First-principles data

Ti47ReGe48 [Pm]; r²SCAN; average volume per atom 15.9 Å3/atom
Zr4Hg2C3 [P-3m1]; r²SCAN; average volume per atom 16.3 Å3/atom
CsTi2W8Si20N40 [Pm]; r²SCAN; average volume per atom 13.4 Å3/atom
ZrB [R-3m]; r²SCAN+rVV10; average volume per atom 13.8 Å3/atom
Zn2InAl6As7Te2 [Cmc21]; r²SCAN; average volume per atom 24.6 Å3/atom
Bi11CuTa3ReO28 [P1]; HSE; average volume per atom 15.2 Å3/atom
Ba10V6O25 [P-6]; r²SCAN; average volume per atom 18.3 Å3/atom
TiVO4 [I4_1md]; r²SCAN+U; average volume per atom 10.1 Å3/atom
Cs3TaTe4 [Pnma]; r²SCAN+rVV10; average volume per atom 45.8 Å3/atom
K2PtTe2 [Immm]; r²SCAN; average volume per atom 32.7 Å3/atom
CaPd5Te2 [I4/mmm]; GGA-PBEsol; average volume per atom 19.6 Å3/atom
RbAu [P63/mmc]; r²SCAN; average volume per atom 52.7 Å3/atom; vs measured: RbAu (Pm-3m): volume 34.41 Å³/atom (293 K, diffraction)
BaSrGeSi3 [Pnma]; r²SCAN; average volume per atom 27.8 Å3/atom
Pt3Cd2P [P4132]; r²SCAN; average volume per atom 16.4 Å3/atom
LiCu [Pm-3m]; r²SCAN; average volume per atom 12.4 Å3/atom
GeAs [P-6m2]; vdW-DF-cx; average volume per atom 23.5 Å3/atom